Simulation summary

DFT-PBE gives Ga5AlN5P [No. 156] (+1.5% biaxial strain in the (0001) plane) an a of 3.348 Å, a length of lattice vector c of 16.31 Å, a mass density of 4.998 g cm⁻³, a nearest-neighbor distance averaged over all atoms of 2.008 Å, a min. N–1NN distance of 1.969 Å and a maximum first-shell bond length around nitrogen of 2.025 Å.
DFT-PBE gives PtPd2NiGe4 [No. 6] (-0.5% uniaxial strain along [100]) an a of 5.656 Å, a unit-cell edge length b of 3.644 Å, a length of lattice vector c of 6.201 Å, a mass density of 9.836 g cm⁻³, a nearest-neighbor distance averaged over all atoms of 2.468 Å and a min. Pt–1NN distance of 2.487 Å.
DFT-PBEsol gives Mn6RuPd [No. 187] (+1.5% biaxial strain in the (0001) plane) an a of 5.192 Å, a length of lattice vector c of 3.946 Å, a mass density of 9.681 g cm⁻³, a nearest-neighbor distance averaged over all atoms of 2.419 Å, a min. Ru–1NN distance of 2.555 Å and a maximum first-shell bond length around ruthenium of 2.600 Å.
DFT-PBEsol predicts that NbCoCu [Imma] has an a of 4.678 Å, a unit-cell edge length b of 4.843 Å, a length of lattice vector c of 6.755 Å, a mass density of 9.348 g cm⁻³, a nearest-neighbor distance averaged over all atoms of 2.498 Å and a min. Cu–1NN distance of 2.339 Å.
DFT-PBE predicts that Cd2Hg2S2TeSe [No. 6] (+0.8% uniaxial strain along [001]) has an a of 7.596 Å, a unit-cell edge length b of 4.366 Å, a length of lattice vector c of 7.673 Å, a mass density of 6.223 g cm⁻³, a nearest-neighbor distance averaged over all atoms of 2.642 Å and a min. Se–1NN distance of 2.688 Å.
DFT-PBE gives Ba2BiTaO6 [No. 148] an a of 6.148 Å, a length of lattice vector c of 14.85 Å, a mass density of 7.796 g cm⁻³, a nearest-neighbor distance averaged over all atoms of 2.196 Å, a min. O–1NN distance of 2.015 Å and a maximum first-shell bond length around oxygen of 2.015 Å.
DFT (r2SCAN) gives cubic perovskite KSnI3 [Pm-3m] (at 4 GPa) an a of 5.881 Å, a mass density of 4.396 g cm⁻³, a nearest-neighbor distance averaged over all atoms of 3.184 Å, a min. I–1NN distance of 2.941 Å, a maximum first-shell bond length around iodine of 2.941 Å and a volumetric change of -15.35 %.
DFT-PBEsol gives EuPbSeTe [No. 160] (-1.5% biaxial strain in the (0001) plane) an a of 4.351 Å, a length of lattice vector c of 22.15 Å, a mass density of 7.761 g cm⁻³, a nearest-neighbor distance averaged over all atoms of 3.063 Å, a min. Te–1NN distance of 3.182 Å and a maximum first-shell bond length around tellurium of 3.207 Å.
DFT-PBEsol gives BiGaO3 [No. 161] (-2.25% biaxial strain in the (0001) plane) an a of 5.400 Å, a length of lattice vector c of 13.88 Å, a mass density of 9.284 g cm⁻³, a nearest-neighbor distance averaged over all atoms of 1.999 Å, a min. Bi–1NN distance of 2.320 Å and a maximum first-shell bond length around bismuth of 2.427 Å.
DFT-PBEsol gives PbSn [No. 22] (+0.5% biaxial strain in the (100) plane) an a of 3.197 Å, a unit-cell edge length b of 8.493 Å, a length of lattice vector c of 43.21 Å, a mass density of 9.228 g cm⁻³, a nearest-neighbor distance averaged over all atoms of 3.104 Å and a min. Pb–1NN distance of 3.114 Å.
DFT-PBEsol predicts that Ta2O5 [I4/mmm] has an a of 5.229 Å, a length of lattice vector c of 9.548 Å, a mass density of 5.621 g cm⁻³, a nearest-neighbor distance averaged over all atoms of 1.901 Å, a min. O–1NN distance of 1.879 Å and a maximum first-shell bond length around oxygen of 1.917 Å. In the lab, Ta2O5 (α, orthorhombic (low)) shows a density of 8.3 g/cm³.
DFT-PBE gives ScIn3O6 [No. 164] (+1.6% uniaxial strain along [11-20]) an a of 3.532 Å, a length of lattice vector c of 12.52 Å, a mass density of 5.886 g cm⁻³, a nearest-neighbor distance averaged over all atoms of 2.140 Å, a min. O–1NN distance of 2.053 Å and a maximum first-shell bond length around oxygen of 2.295 Å.
DFT-PBEsol predicts that B1 caesium chloride has an a of 6.901 Å, a mass density of 3.403 g cm⁻³, a nearest-neighbor distance averaged over all atoms of 3.450 Å, a min. Cl–1NN distance of 3.450 Å and a maximum first-shell bond length around chlorine of 3.450 Å. As measured, it has a = 7.02 Å (rocksalt) and a density of 3.23 g/cm³ (halite type, high-temperature phase).
DFT-PBEsol gives CsGaOSe [No. 25] (at 0.5 GPa) an a of 3.396 Å, a unit-cell edge length b of 4.011 Å, a length of lattice vector c of 7.246 Å, a mass density of 5.008 g cm⁻³, a nearest-neighbor distance averaged over all atoms of 2.281 Å and a min. Se–1NN distance of 2.420 Å.
DFT-PBEsol predicts that Al4PbSi [No. 160] (remark: doubtful) has an a of 4.287 Å.
DFT-PBE predicts that Pb3Se2Te [No. 15] (-2.4% biaxial strain in the (100) plane) has an a of 7.907 Å, a unit-cell edge length b of 13.14 Å, a length of lattice vector c of 7.574 Å, a mass density of 8.077 g cm⁻³, a nearest-neighbor distance averaged over all atoms of 3.096 Å and a min. Te–1NN distance of 3.195 Å.
DFT-PBE gives MnFe7 [P2/m] (+1% biaxial strain in the (001) plane) an a of 2.476 Å, a unit-cell edge length b of 4.059 Å, a length of lattice vector c of 9.254 Å, a mass density of 7.997 g cm⁻³, a nearest-neighbor distance averaged over all atoms of 2.441 Å and a min. Fe–1NN distance of 2.425 Å.
DFT-PBEsol predicts that Ge3Si3N8 [Pm] (+1% biaxial strain in the (010) plane) has an a of 7.896 Å, a unit-cell edge length b of 2.982 Å, a length of lattice vector c of 7.907 Å, a mass density of 4.249 g cm⁻³, a nearest-neighbor distance averaged over all atoms of 1.771 Å and a min. N–1NN distance of 1.743 Å.
DFT-PBE predicts that CoZn [No. 191] (no spin) has an a of 4.859 Å, a length of lattice vector c of 4.164 Å, a mass density of 7.275 g cm⁻³ and a nearest-neighbor distance averaged over all atoms of 2.456 Å.
DFT-PBEsol predicts that MgCdSn2O6 [No. 31] has an a of 7.830 Å, a unit-cell edge length b of 5.525 Å, a length of lattice vector c of 5.373 Å, a mass density of 6.717 g cm⁻³ and a nearest-neighbor distance averaged over all atoms of 2.085 Å.
rev-vdW-DF2 gives Mg2CdSnO4 [No. 6] (at 2 GPa) an a of 3.455 Å, a unit-cell edge length b of 4.030 Å, a length of lattice vector c of 7.364 Å, a mass density of 5.629 g cm⁻³, a nearest-neighbor distance averaged over all atoms of 2.091 Å and a min. Sn–1NN distance of 2.202 Å.
PBE+U gives Rb2Mn2FeO4 [No. 15] an a of 15.36 Å, a unit-cell edge length b of 6.840 Å, a length of lattice vector c of 5.971 Å and a lattice parameter β (conventional cell) of 102.5 degrees.
DFT-PBEsol gives ReO3-type tungstia an a of 3.808 Å, a mass density of 6.971 g cm⁻³, a nearest-neighbor distance averaged over all atoms of 1.904 Å and a shortest interatomic distance involving W of 1.904 Å. As measured, it has a = 3.772 Å (powder). As measured, WO3 (monoclinic, P21/c) has a density of 7.2 g/cm³.
DFT-PBEsol predicts that SnSi3O8 [No. 5] has an a of 7.218 Å, a unit-cell edge length b of 7.180 Å, a length of lattice vector c of 7.238 Å, a mass density of 2.930 g cm⁻³, a nearest-neighbor distance averaged over all atoms of 1.651 Å and a lattice parameter β (conventional cell) of 90.40 degrees.
r2SCAN+D3(BJ) predicts that In2Ga2SSe3 [P3m1] (+2% biaxial strain in the (0001) plane) has an a of 3.917 Å, a length of lattice vector c of 16.15 Å, a mass density of 4.938 g cm⁻³, a nearest-neighbor distance averaged over all atoms of 2.537 Å, a min. Ga–1NN distance of 2.434 Å and a maximum first-shell bond length around gallium of 2.505 Å.
DFT-PBEsol predicts that diindium trioxide [No. 12] (-0.5% uniaxial strain along [001]) has an a of 12.15 Å, a unit-cell edge length b of 3.319 Å, a length of lattice vector c of 6.830 Å, a mass density of 6.979 g cm⁻³, a nearest-neighbor distance averaged over all atoms of 2.088 Å and a min. In–1NN distance of 2.064 Å. Experiment gives unstrained In2O3 (D5_3, Ia-3) a density of 7.179 g/cm³.
DFT-PBEsol gives Ba2SrTi3O9 [No. 38] (-1% biaxial strain in the (001) plane) an a of 3.896 Å, a unit-cell edge length b of 5.551 Å, a length of lattice vector c of 16.95 Å, a mass density of 5.890 g cm⁻³, a nearest-neighbor distance averaged over all atoms of 2.065 Å and a min. O–1NN distance of 1.873 Å.
DFT (LDA) gives ScAlN2 [No. 166] an a of 3.002 Å, a length of lattice vector c of 29.35 Å, a mass density of 4.348 g cm⁻³, a nearest-neighbor distance averaged over all atoms of 2.105 Å, a min. N–1NN distance of 2.060 Å and a maximum first-shell bond length around nitrogen of 2.174 Å.
DFT-PBEsol predicts that CdZn3O4 [No. 8] (-2% biaxial strain in the (100) plane) has an a of 22.66 Å, a unit-cell edge length b of 3.236 Å, a length of lattice vector c of 5.681 Å, a mass density of 6.131 g cm⁻³, a nearest-neighbor distance averaged over all atoms of 1.983 Å and a min. Cd–1NN distance of 2.145 Å.
DFT-PBE gives LaGdCuO4 [No. 107] an a of 3.963 Å, a length of lattice vector c of 12.32 Å, a mass density of 7.270 g cm⁻³, a nearest-neighbor distance averaged over all atoms of 2.173 Å, a min. Cu–1NN distance of 1.982 Å and a maximum first-shell bond length around copper of 1.982 Å.
PBE+U predicts that KLuMn2F8 [No. 97] has an a of 5.713 Å and a length of lattice vector c of 10.58 Å.
PBE+D3(BJ) gives CdSn2ZnO4 [No. 99] (at 3 GPa) an a of 3.958 Å, a length of lattice vector c of 15.29 Å, a mass density of 6.644 g cm⁻³, a nearest-neighbor distance averaged over all atoms of 2.163 Å, a min. Cd–1NN distance of 2.174 Å and a maximum first-shell bond length around cadmium of 2.181 Å.